First-principles data

NbWC in P3m1; PBEsol; volume 13.0 Å3/atom
Cd<sub>2</sub>HgZnSeS<sub>3</sub> in Pmm2, No. 25; HSE06; volume 24.9 Å3/atom
Hf<sub>3</sub>NbC<sub>2</sub>N<sub>2</sub> in P4/mmm, No. 123; PBEsol; calculated energy band gap 0.00 eV
Au<sub>2</sub>SiTe<sub>3</sub> in Cmc2<sub>1</sub>, No. 36; HSE06+D3(BJ); calculated smallest direct gap 1.213 eV
CuGa<sub>3</sub>P<sub>2</sub>Se<sub>2</sub> in P-4m2, No. 115; r²SCAN; direction-averaged hole mass m<sub>h</sub> (harmonic mean) 0.316 m_e
TlAsF4 in C2; PBEsol (remark: without LO-TO splitting); highest-frequency Γ mode without LO–TO splitting 593 cm⁻¹
Ca<sub>3</sub>SeTe<sub>2</sub> in Immm, No. 71; PBEsol (remark: without LO-TO splitting); highest-frequency Γ mode without LO–TO splitting 197 cm⁻¹
B11 TiAg in P4/nmm, +3.6% shear strain between [100] and [001]; HISS; wavenumber of the lowest-lying optical phonon at the Brillouin zone centre (negative if imaginary) 85.77 cm⁻¹
MgZnPb<sub>2</sub>Br<sub>8</sub> in C2/m, No. 12, -1.5% uniaxial strain along [010]; r2SCAN+D3(BJ); wavenumber of the lowest-lying optical phonon at the Brillouin zone centre (negative if imaginary) 29.73 cm⁻¹
KLiWO4 in I-4; B3PW91; calculated smallest direct gap 7.094 eV
Li2InGaTe4 in I-4; PBEsol; Debye temperature from elastic constants 164.0 K
Fr<sub>2</sub>KTl<sub>3</sub>Cl<sub>6</sub> in Amm2, No. 38; PBEsol; E<sub>form</sub> -1.43 eV per atom
Ti3AuN in Pm-3m; PBEsol; volume 13.7 Å3/atom
ScPt<sub>2</sub>Ga in P6<sub>3</sub>/mmc, No. 194; r²SCAN; ρ(300 K) 27.1 uOhm cm
Cs<sub>2</sub>POF<sub>5</sub> in I4mm, No. 107; r²SCAN (remark: without LO-TO splitting); highest-frequency Γ mode without LO–TO splitting 1055 cm⁻¹
HfZr2 in P6/mmm; PBEsol; wavenumber of the lowest-lying optical phonon at the Brillouin zone centre (negative if imaginary) 89.82 cm⁻¹; e-ph resistivity at 300 K (I ∥ ab) 31.46 uOhm cm; c-axis resistivity due to electron-phonon scattering at 300 K 26.17 uOhm cm; electron-phonon coupling constant λ 0.424; average distance an electron travels between collisions at 300 K 5.075 nm
ScHfZr<sub>2</sub> in Cmmm, No. 65; BLYP (remark: doubtful: it includes the strain energy of another functional's geometry); E<sub>form</sub> 0.06 eV per atom
BaLaTe<sub>2</sub> in C2/m, No. 12; PBEsol; density of states within about 0.4 eV of the Fermi energy 0.527 states/eV per atom
Cd<sub>6</sub>S<sub>3</sub>Se<sub>2</sub>Te in P31m, No. 157; AM05+U; effective mass of electrons 0.08 m_e
TiPt<sub>2</sub>S<sub>6</sub> in C2/m, No. 12; rVV10 (remark: without LO-TO splitting); highest-frequency Γ mode without LO–TO splitting 332 cm⁻¹
FeCo<sub>2</sub>Mg<sub>4</sub> in I4/mmm, No. 139; PBEsol; E<sub>form</sub> 0.38 eV per atom
Ti<sub>3</sub>Ta<sub>3</sub>C<sub>2</sub>N<sub>4</sub> in P3m1, No. 156; optPBE-vdW; calculated energy band gap 0.00 eV
BaCu2P4 in Fddd, on the lattice of BaAu2P4; AM05 (remark: doubtful: the gap is so narrow that the bands may be crossed or inverted); calculated smallest direct gap 0.316 eV
rutile GeO2 in P42/mnm, +4.5% shear strain between [001] and [110]; LDA (remark: without LO-TO splitting); highest-frequency Γ mode without LO–TO splitting 842 cm⁻¹ [expt.: unstrained GeO2 (rutile-type, P42/mnm): highest zone-centre phonon 873 cm⁻¹ (300 K, micro-Raman spectroscopy)]